Computed values

PET-OMat-S (machine-learned potential) run on PbSiC2 in P3m1, (11-20) surface, 5.1 Å film finished: specific surface energy = 1.03 J/m^2
PBEsol run on Hf2PtCu, (110) film, about 9 Å thick, with Au for the outermost Cu finished: E_vac − EF = 4.19 eV
LDA run on orthorhombic tungsten diphosphide, (010) surface plane, d_slab = 5.6 Å finished: theoretical band-gap energy = 0.00 eV; vs expt.: bulk WP2 (Cmc21): band gap 0 eV (a metal, no gap)
optB88-vdW run on rock-salt indium nitride finished: density of states within about 0.4 eV of the Fermi energy = 0.029 states/eV per atom
PBE0@PBE run on ordered In0.5Al0.5P0.25As0.75 in Cm, no. 8 finished: theoretical band-gap energy = 2.24 eV
LDA run on Ge2Si in Imma, no. 74, (100) surface plane, 5.9 Å slab, dangling bonds saturated with H finished: ionization energy = 4.44 eV
MS2 run on lithium fluoride, (001) surface plane, d_slab = 13.7 Å finished: ionization energy = 7.88 eV; vs expt.: LiF (Fm-3m): ionisation energy 12 eV (photoemission threshold, Eg + Ea)
r²SCAN+D3(BJ) run on ordered SnSe1.25S0.75 in Cm, no. 8, isolated sheet, 1-layer slab finished: average nearest-neighbor distance ⟨dNN⟩ = 2.633 Å, distance between the outermost atomic planes = 3.199 Å, a = 7.523 Å, unit-cell parameter b = 13.02 Å
PBEsol run on WO3 in P-421m, N substituting for O (next to 1 W), 8.33% N finished: total magnetization of the cell = 1 μ_B, largest local magnetic moment (spin contribution) = 0.507 μ_B
optB88-vdW run on BiSbBr6 in R3, no. 146 finished: mean atomic volume = 35.4 Å^3/atom
PBEsol run on B19 WIr in Pmma, (100) surface, 8.9 Å film finished: density of states within about 0.2 eV of the Fermi energy = 0.804 states/eV per atom
WC run on hafnium monosilicide in P6_3/mmc, no. 194, (10-10) surface plane, d_slab = 15.9 Å (remark: doubtful: it includes the strain energy of another functional's geometry) finished: specific surface energy = 1.49 J/m^2
PBE+D3(BJ) run on ordered In0.5Al1.5O3 in Cm, no. 8 (remark: doubtful: it includes the strain energy of another functional's geometry) finished: heat of formation = -2.63 eV/atom
PET-OMAD-S (machine-learned potential) run on wurtzite zinc sulfide in P6_3mc, no. 186, substitutional As on the S site, sublattice concentration 1/18 finished: ΔE_sub = 2.37 eV
PBEsol run on ordered Na2Mo0.5W0.5O4 in F-43m, no. 216 finished: one-third of the trace of the high-frequency dielectric tensor = 2.902, long-wavelength refractive index n∞ averaged over polarisation directions = 1.704, extraordinary minus ordinary refractive index = 0.000
r2SCAN run on ordered TaAs0.5P0.5 in Imm2, no. 44, (010) surface plane, d_slab = 8.4 Å finished: density of states within about 0.2 eV of the Fermi energy = 0.565 states/eV per atom
PBEsol run on TiS in P63/mmc, (10-10) surface, 8.3 Å film finished: average nearest-neighbor distance ⟨dNN⟩ = 2.376 Å, extent of the slab's atomic coordinates along the surface normal = 7.437 Å, minimum nearest-neighbour distance = 2.317 Å
PBE run on TaZrN in P4/nmm, no. 129, (100) surface plane, d_slab = 4.6 Å finished: E_vac − EF = 3.55 eV
PBE run on GeBiInTe4, substitutional Sn on the Bi site in a sheet, +1% in-plane biaxial strain, 1 in 4 substituted (remark: doubtful) finished: E_vac − EF = 4.90 eV
PET-OMAD-S (machine-learned potential) run on 6H-silicon carbide, neutral C vacancy (site 3 of 3), 48-site supercell, μ_C at the C-rich limit finished: formation energy E_f = 3.21 eV
PBEsol+D3 run on Mg3ZnCd2Te6 in Cm, no. 8, (010) surface plane, d_slab = 6.8 Å finished: ionization energy = 5.38 eV
PBE run on Fe5Co in Cmmm finished: density of states within about 0.2 eV of the Fermi energy = 0.903 states/eV per atom, spin polarization P close to the Fermi level = 17.30 %, largest local magnetic moment (spin contribution) = 2.503 μ_B
r2SCAN run on B2 MgAu, neutral antisite Au on the Mg sublattice, 32 atoms/cell finished: density of states within about 0.4 eV of the Fermi energy = 0.253 states/eV per atom
PET-OMAD-S (machine-learned potential) run on Ga3AsSb2 in I-4m2, no. 119, neutral Ga vacancy (next to 4 Sb), pure-element reservoirs, 30-atom supercell finished: formation energy E_f = 1.78 eV